DFT results

compound & symmetry & system & method & remark & result & measured \\
\hline
Pd3Pt5 & I4/mmm & on the lattice of Ni5Pd3 & vdW-DF-C09 & - & electronic density of states near the Fermi level (within about 0.2 eV) 1.404 states/eV per atom & - \\
MnFeNi$_{6}$ & P4/mmm & -2% (001) biaxial strain & GGA-PBEsol & - & electronic density of states near the Fermi level (within about 0.2 eV) 0.769 states/eV per atom; spin polarisation in the vicinity of the Fermi level -31.94 %; maximum local spin moment 3.154 Bohr magnetons; ΔE vs. the undeformed cell 8.199 meV/atom; average of the two in-plane principal stresses (tension taken as positive) -6.403 GPa & - \\
InSc$_{4}$Al$_{2}$N$_{7}$ & I4mm & - & MS2 & doubtful: it includes the strain energy of another functional's geometry & formation enthalpy -1.41 eV per atom & - \\
Ga$_{3}$P$_{2}$As & P3m1 & - & MACE-MPA-0 (machine-learned potential) & - & lowest Γ-point phonon frequency excluding acoustic modes (imaginary reported as negative) 65.56 cm-1 & - \\
ordered ReS1.5Se0.5 & P3m1 & - & PBE+D3(BJ) & - & ρ 8.765 g/cm^3; mean distance to the closest neighbouring atom 2.414 Å; lattice constant a 3.133 Å; lattice parameter c 12.20 Å; ⟨d⟩ from the Re site to its 6 NNs 2.434 Å & - \\
ScCrInC & P-6m2 & - & GGA-PBE & - & electronic density of states near the Fermi level (within about 0.2 eV) 0.770 states/eV per atom; spin polarisation in the vicinity of the Fermi level 37.20 %; maximum local spin moment 1.500 Bohr magnetons & - \\
ordered Hf$_{0.5}$Zr$_{0.5}$S$_{2}$ & P-3m1 & uniaxial ε_[1-100] = -2.4%, ε$_{⊥}$ = 0 & PBE+D3(BJ) & - & static dielectric constant ε$_{0}$ 34.9 & - \\
Zr3Ag4Ge2 & P-62m & -3% biaxial strain in the (0001) plane, other dimensions held & rVV10 & - & electronic density of states near the Fermi level (within about 0.2 eV) 0.416 states/eV per atom & - \\
Li$_{2}$FeTe$_{2}$ & P-4m2 & +1% biaxial strain parallel to (001), zero out-of-plane strain & SevenNet-l3i5 (machine-learned potential) & not the ground state & ΔE vs. the undeformed cell 0.927 meV/atom; average of the two in-plane principal stresses (tension taken as positive) 0.572 GPa & - \\
PdAuSn$_{6}$Bi$_{2}$ & C2 & - & GGA-PBEsol & - & electronic density of states near the Fermi level (within about 0.2 eV) 0.449 states/eV per atom & - \\
GeSiO4 & P21/c & +1% uniaxial strain along [010], other dimensions held & HSE06@PBE & - & calculated VBM–CBM gap 4.84 eV & - \\
Fe$_{4}$CoPdNi$_{2}$ & Amm2 & - & PET-OMat-S (machine-learned potential) & - & bulk modulus K 151 GPa & - \\
M'-LuTaO$_{4}$ & P2/c & +2% (001) biaxial strain & GGA-PBEsol & - & average electron effective mass 2.03 m0 & - \\
ordered Ga$_{0.75}$Al$_{0.25}$N & P3m1 & - & GFN1-xTB (tight binding) & - & atomic volume 12.8 Å^3/atom & - \\
HfSn$_{3}$O$_{8}$ & C2/m & cell parameters taken from HfTi$_{3}$O$_{8}$ & HSE03 & - & calculated VBM–CBM gap 4.65 eV & - \\
Mn3NiF8 & P2/m & - & GGA-PBEsol & - & formation enthalpy -2.12 eV per atom & - \\
Co$_{5}$Ge$_{3}$C & P6$_{3}$/mcm & - & GGA-PBE & - & magnetic moment per atom 0.00 μB/atom & - \\
GeTe & - & ultrathin sheet & GGA-PBEsol & - & calculated minimum vertical band gap 0.751 eV & - \\
WC-type MoP & - & [1-100]–[11-20] shear strain: +3.38% & revPBE & without LO-TO splitting & top zone-centre optical mode 397 cm-1 & unstrained MoP (P-6m2): highest zone-centre phonon = 409 cm⁻¹ (single crystal, Raman at room temperature) \\
O$_{6}$Pb$_{2}$RuSn & P4/mmm & - & HSE & - & calculated VBM–CBM gap 0.00 eV & - \\
TiMoN$_{2}$ & P-6 & +2% [11-20] uniaxial strain & GGA-PBE & - & ΔE vs. the undeformed cell 4.268 meV/atom; σ (uniaxial, tension positive) 6.790 GPa & - \\
CuMnSb & I-4m2 & +2.25% (110) biaxial strain & MACE-MPA-0 (machine-learned potential) & - & ΔE vs. the undeformed cell 5.176 meV/atom; average of the two in-plane principal stresses (tension taken as positive) 1.915 GPa & - \\
TlGeI$_{3}$ & R3m & -0.8% [0001] uniaxial strain & GGA-PBEsol & - & average electron effective mass 0.16 m0 & - \\
Zr3WGe3Si5 & P2 & +6.75% shear strain between [010] and [100] & GGA-PBE & - & calculated VBM–CBM gap 0.00 eV & - \\